1. TiSiO4 [P63mc]: PBEsol (remark: doubtful) harmonic mean of the directional hole effective masses 1.788 m_0
2. TaNbSSe3 [P3m1], +1.5% equibiaxial strain in (0001): PBE+rVV10L (remark: doubtful) density of states within about 0.4 eV of the Fermi energy 0.685 states/eV per atom
3. Cd3Zn3SSe5 [P3m1]: PBE electron band mass 0.08 m_0
4. ordered Hg0.5Zn0.5S [R3m], -0.8% equibiaxial strain in (11-20): PBE V/N 23.3 Å³/atom
5. theta-TaN [P-6m2], -3% biaxial strain in the (0001) plane: optB88-vdW V/N 10.4 Å³/atom; vs experimental value: unstrained TaN (P-6m2): volume 10.78 Å³/atom (diffraction)
6. ordered Sn0.5Si0.5C [R3m]: PBEsol+D3 harmonic mean of the directional hole effective masses 0.408 m_0, isotropic shear modulus μ (Hill approximation) 119.6 GPa, VRH-averaged elastic modulus E 289.7 GPa, second-order elastic constant C11 345.2 GPa, second-order elastic constant C12 85.59 GPa
7. ZrS2 [P4_2/nmc]: PBEsol lowest q = 0 optical phonon frequency ν_opt (minus sign if imaginary) -47.73 cm-1
8. ZrVF6 [Fm-3m]: PBE bulk modulus B_0 79 GPa
9. Sn2Cd2Se3Te [Pmmm]: PBE heat of formation -0.39 eV per atom
10. SnS2, 2D sheet, +1% uniaxial strain along the shortest lattice vector: PBE electron affinity (EA) 5.33 eV
11. VTaHfC3 [P3m1], lattice parameters set to VTaNbC3 values: r2SCAN density of states within about 0.2 eV of the Fermi energy 0.251 states/eV per atom
12. AlBNP [P-6m2]: vdW-DF-C09 (remark: without LO-TO splitting) highest optical phonon frequency at Γ 1034 cm-1
13. NaCuNb2O6 [R3]: SevenNet-l3i5 (machine-learned potential) lowest q = 0 optical phonon frequency ν_opt (minus sign if imaginary) 63.18 cm-1
14. Hf2ZrTiO8 [Cm], uniaxial strain ∥ [001]: +3%: PET-OMat-S (machine-learned potential) energy difference ΔE with respect to the unstrained lattice 9.141 meV atom⁻¹, stress along the uniaxial loading direction (positive for tension) 6.953 GPa
15. HfWN2 [P3m1]: PET-OMat-S (machine-learned potential) bulk modulus B_0 207 GPa
16. Fe5Co4Pd [P4/mmm], -1% equibiaxial strain in (001): vdW-DF-C09 maximum local spin moment 2.904 Bohr magnetons
17. InB3N2As2 [Pmm2]: LDA (remark: doubtful: it includes the strain energy of another functional's geometry) heat of formation 0.32 eV per atom
18. GeS [F-43m]: rVV10 (remark: doubtful) density of states within about 0.2 eV of the Fermi energy 0.122 states/eV per atom
19. NaVO2 [R-3m], +3% biaxial strain in the (001) plane: PBEsol (remark: not the ground state) lowest q = 0 optical phonon frequency ν_opt (minus sign if imaginary) 180.3 cm-1
20. Al2TaNbO8 [I-4m2]: LDA harmonic mean of the directional hole effective masses 2.101 m_0
21. O1-NiO2 [P-3m1], -0.75% biaxial strain in the (0001) plane: PBE+D3(BJ) (remark: without LO-TO splitting) highest optical phonon frequency at Γ 639 cm-1
22. BaNi9Si4 [I4/mcm]: PBE V/N 12.9 Å³/atom
23. TiSn2SSe5, 2D sheet: PBEsol density of states within about 0.2 eV of the Fermi energy 0.239 states/eV per atom
24. GeSSe, 2D sheet, lattice parameters set to HfSSe values: HSE06 theoretical smallest direct gap 1.459 eV